Calculated properties

1. WC-type MoP: PBEsol density of states within about 0.2 eV of the Fermi level 0.387 states/eV per atom, mean Fermi velocity 6.268 10⁵ m/s
2. Ta2Mo5 (space group R-3m): PET-OMat-S (machine-learned potential) (remark: without LO-TO splitting) highest zone-center phonon frequency 241 cm⁻¹
3. CsBe4Bi3 (space group P4/mmm): r2SCAN+D4 formation energy 0.23 eV per atom
4. CaIn2BaCl6 (space group R3): AM05 calculated band gap 3.73 eV
5. KHf<sub>2</sub>PbO<sub>6</sub> (space group C2/c, monoclinic): MACE-MPA-0 (machine-learned potential) volume 18.1 Å³ per atom
6. FeCo<sub>15</sub>Ni<sub>4</sub> (space group P4/mmm, tetragonal): PBEsol volume 10.4 Å³ per atom
7. ScZrBi (space group I4/mmm), -4.5% biaxial strain in the (110) plane: r2SCAN strain normal to the (110) plane 3.372 %
8. CsTiSe<sub>2</sub> (space group C2/c, monoclinic), biaxial ε<sub>∥</sub> = -3%, (100) plane: PBEsol net magnetic moment 0.25 μB per atom
9. TiAl3-type Pd<sub>3</sub>In (space group I4/mmm, tetragonal): PBEsol volume 15.7 Å³ per atom
10. HfNi<sub>3</sub>Si<sub>4</sub> (space group Pm, monoclinic), biaxial ε<sub>∥</sub> = -4.5%, (010) plane: r2SCAN volume 13.0 Å³ per atom
11. Sr4Li3AgTe4F4 (space group I-42m), -1% uniaxial strain along [110]: r2SCAN mean electron effective mass 0.34 electron masses
12. GaS (space group P-3m1, trigonal): rev-vdW-DF2 volume 21.8 Å³ per atom [measured: GaS (P63/mmc): volume 21.57 Å³/atom (diffraction)]